LiBC [P63/mmc], (11-20) surface, 8.2 Å film
functional: vdW-DF-cx
remark: doubtful: it includes the strain energy of another functional's geometry
E_surf: 3.0 J/m2

Mo2WV2(0001) slab [R-3m], 8.9 Å film
functional: r2SCAN+SOC
near-Fermi-level density of states (DOS, window half-width ≈ 0.2 eV): 0.890 states/eV per atom

ordered YTe0.5S0.5 [P63/mmc]
functional: r²SCAN
unit-cell edge length a: 4.056 Å
cell length c: 13.98 Å
ρ_calc: 5.624 g/cm3
mean nearest-neighbour distance: 2.839 Å
smallest interatomic separation: 2.746 Å

4H-Ge
functional: r²SCAN
unit-cell edge length a: 4.005 Å
cell length c: 13.13 Å
experiment: a = 3.99, c = 13.107 Å (4-layer polytype, powder X-ray diffraction refinement)

Nb2TiVO8 [Cmmm]
functional: r²SCAN
average volume per atom: 11 Å³ per atom

Al6GaAg2(100) slab [C2/m], 16.9 Å film
functional: HSE
WF: 4.1 eV

Pb4S2SeTe(10-10) slab [R-3m], 5.0 Å film
functional: HSE12
remark: doubtful: it includes the strain energy of another functional's geometry
E_surf: 0.2 J/m2

Ga5FeRu4(110) slab [P4/mmm], 4.2 Å film
functional: HSE
remark: doubtful
WF: 4.7 eV

Cu2MgSiS2Se2(110) slab [Fmm2], 5.5 Å film
functional: DFT-LDA
calculated energy gap: 1.5 eV

Ga3Ir4V [C2/m], Cd replacing Ga (next to 8 Ir and 4 V), 1 in 12
functional: OFR2
near-Fermi-level density of states (DOS, window half-width ≈ 0.4 eV): 0.440 states/eV per atom
total spin magnetic moment of the cell: 0.010 μ_B
largest local spin magnetic moment μ_spin: 0.003 μ_B

LaBaSi2(100) slab [Cmcm], 6.8 Å film
functional: r²SCAN
mean nearest-neighbour distance: 2.832 Å
z_max − z_min of the slab's atomic positions: 5.374 Å
smallest interatomic separation: 2.360 Å

Ga3ZnY4(100) slab [Imm2], 9.9 Å film
functional: GGA-PBEsol
E_surf: 1.3 J/m2

ZnSr2Ba2, (001) slab, about 13 Å thick (on the ordered crystal's own axes), with Eu for the outermost Sr
functional: PBEsol+U+SOC
near-Fermi-level density of states (DOS, window half-width ≈ 0.2 eV): 1.424 states/eV per atom
largest local spin magnetic moment μ_spin: 6.809 μ_B
highest atom-resolved orbital moment m_L in absolute value: 0.015 μ_B

MnRa2F6 [P-3m1]
functional: LAK
largest local spin magnetic moment μ_spin: 4.586 μ_B

NaKRbSb(110) slab [F-43m], 14.4 Å film
functional: GGA-PBEsol
calculated minimum direct energy gap: 0.406 eV

Al3InN2P2(11-20) slab [P3m1], 8.8 Å film
functional: HSEsol
calculated energy gap: 1.1 eV